DFT results

At the DFT-PBEsol level, an Ag dopant on an In site in Ir3InAl2 (space group #123) (substituted fraction x = 1/4) shows a near-Fermi-level density of states (DOS, window half-width ≈ 0.4 eV) of 0.278 states/eV per atom.
According to DFT-r2SCAN, InGa5P2As4 (space group #6) has a m_e* of 0.07 m₀.
At the DFT-HSE06 level, a (001) surface slab of MnNi2 (approximately 11 Å thick, {100} in cubic notation) shows a near-Fermi-level density of states (DOS, window half-width ≈ 0.2 eV) of 0.200 states/eV per atom, an electron spin polarization in an energy window around E_F of 11.31 % and a maximum site-projected spin moment of 4.125 μB.
According to SCAN+rVV10, a neutral F interstitial in Cs2MgCdP2 (space group P-4m2) (24-atom cell, from the pure elements) (remark: doubtful: it includes the strain energy of another functional's geometry) has a formation energy of -3.69 eV.
At the DFT-PBEsol level, Br substituting for F in a sheet of TiF (1 in 18) shows a work function of 4.07 eV.
At the DFT-r2SCAN level, the (100) Li2RaSiS4 surface (space group #121) (13.2 Å thin film) shows a surface energy of 0.48 J m-2.
Measurements on CuWO4 (P-1) find an ordered moment of 0.67 μB (triclinic cuproscheelite, for Cu). According to HISS, triclinic CuWO4 (space group P-1) (remark: not the ground state) has a maximum site-projected spin moment of 0.809 μB.
At the BEEF-vdW level, a (010) film of TiNi5 (about 10 Å thick, with Au for the outermost Ni) shows a work function of 5.42 eV.
At the DFT-r2SCAN level, a (001) surface slab of InSe (approximately 9 Å thick) shows a near-Fermi-level density of states (DOS, window half-width ≈ 0.2 eV) of 0.352 states/eV per atom.
At the DFT-PBEsol level, pyrite-type PdAs2 shows a near-Fermi-level density of states (DOS, window half-width ≈ 0.4 eV) of 0.253 states/eV per atom.
According to HSEsol, InGaAl2B2Sb6 (space group P1) has a calculated band gap of 0.45 eV.
According to PET-OMat-S (machine-learned potential), a Rh dopant on a Ni site (next to 7 Al, 1 Cu and 6 Ni) in Ni6CuAl5 (space group #12) (substituted fraction x = 1/12) has a substitutional energy of -0.60 eV.
At the r2SCAN+D3(BJ) level, a neutral Se-site vacancy (site 1 of 6) in In7GaTe2Se6 (space group #6) (32-atom supercell) shows an average nearest-neighbor outward relaxation at the defect site of -0.144 Å and a maximum host-atom displacement Δr_max of 0.443 Å.
According to DFT-r2SCAN, FeGe3 (space group #2) has a mean atomic volume of 15.7 A^3/atom.
According to HISS, an Au dopant on a Pt site (site 1 of 2) in D024 TiPt3 (8.33% Au substitution) has a near-Fermi-level density of states (DOS, window half-width ≈ 0.4 eV) of 0.282 states/eV per atom.
According to DFT-PBEsol, the (10-10) surface of Fe5Sn (space group P-3m1) (7.1 Å film) has a near-Fermi-level density of states (DOS, window half-width ≈ 0.2 eV) of 0.864 states/eV per atom, an electron spin polarization in an energy window around E_F of -33.54 % and a maximum site-projected spin moment of 2.480 μB.
At the r2SCAN+SOC level, YPt2Si (space group #62) shows a mean atomic volume of 17.4 A^3/atom.
At the MACE-MPA-0 (machine-learned potential) level, a neutral Pd-on-Al antisite defect in Ta2PdAl3 (space group #194) (36-atom simulation cell, with respect to the elemental phases) shows a formation energy of -0.52 eV.
According to DFT-r2SCAN, the (110) Co3Al surface (space group #225) (5.9 Å thin film) has a work function of 4.89 eV.
According to DFT-PBEsol, the (100) RhCo surface (space group #141) (5.4 Å thin film) has a total magnetic moment per atom of 1.20 μB/atom.
According to r2SCAN+SOC, a Nb dopant on a Zr site in Zr3InC (space group #221) (8.33% Nb substitution) (remark: doubtful: the cells may differ in a second way, such as a distortion that only some of them made, so their differences needn't come from the stated change) has a near-Fermi-level density of states (DOS, window half-width ≈ 0.4 eV) of 0.533 states/eV per atom.
At the DFT-PBEsol level, Co7Pt6 (space group R-3m) shows a near-Fermi-level density of states (DOS, window half-width ≈ 0.4 eV) of 1.202 states/eV per atom, an electron spin polarization in an energy window around E_F of -71.92 %, a Hill shear modulus of 69.82 GPa, an E_Hill of 191.8 GPa, a C11 of 361.8 GPa and a C12 of 215.0 GPa.
According to vdW-DF-cx, a neutral Se-site vacancy (site 4 of 6) in Hg4SiSe6 (space group #9) (44-atom simulation cell, with respect to the elemental phases) (remark: doubtful: it includes the strain energy of another functional's geometry) has a formation energy of 1.97 eV.
According to DFT-HSE06, the (11-20) BaAgBi surface (space group #187) (4.9 Å thin film) has an ionization energy of 3.31 eV.
According to DFT-PBEsol, an Al dopant on a Co site in W2RhCo (space group #139) (substituted fraction x = 1/8) has a near-Fermi-level density of states (DOS, window half-width ≈ 0.4 eV) of 0.645 states/eV per atom.
As measured, ScAlO3 (Pnma) has a = 5.231, b = 7.2, c = 4.936 Å (293 K, diffraction, on the paper's own axes). At the DFT-PBEsol level, ScAlO3 perovskite shows a unit cell dimension a of 5.220 Å, a unit cell dimension b of 7.209 Å and a c-axis length of 4.918 Å.
According to HISS, the (110) EuHg surface (space group #221) (8.1 Å thin film) (remark: doubtful: it includes the strain energy of another functional's geometry) has a surface energy of 0.58 J m-2.
At the MACE-MPA-0 (machine-learned potential) level, an In dopant on a Bi site in Sr5Ga5Bi (space group #187) (substituted fraction x = 1/4) shows a substitutional energy of 1.11 eV.
According to DFT-HSE06, Br substituting for O (site 1 of 3) in Sr2Cu3O5 (space group Cmmm) (10% Br) has a near-Fermi-level density of states (DOS, window half-width ≈ 0.4 eV) of 0.099 states/eV per atom.
According to PBEsol+DMFT, NbCo4Ni (space group #216) has a largest long-lived d-shell local moment in the paramagnetic state of 0.497 μB and a maximum instantaneous local moment of a d shell of 1.757 μB.
At the WC level, a neutral Ga-on-In antisite defect (site 1 of 6) in In6GaP6Sb (space group #8) (42-atom simulation cell, with respect to the elemental phases) (remark: doubtful: it includes the strain energy of another functional's geometry) shows a formation energy of -0.24 eV.
At the DFT-HSE06 level, the (001) surface of ZrCoGa2 (space group Cmcm) (9.5 Å film) (remark: doubtful: it includes the strain energy of another functional's geometry) shows a surface energy of 2.02 J m-2.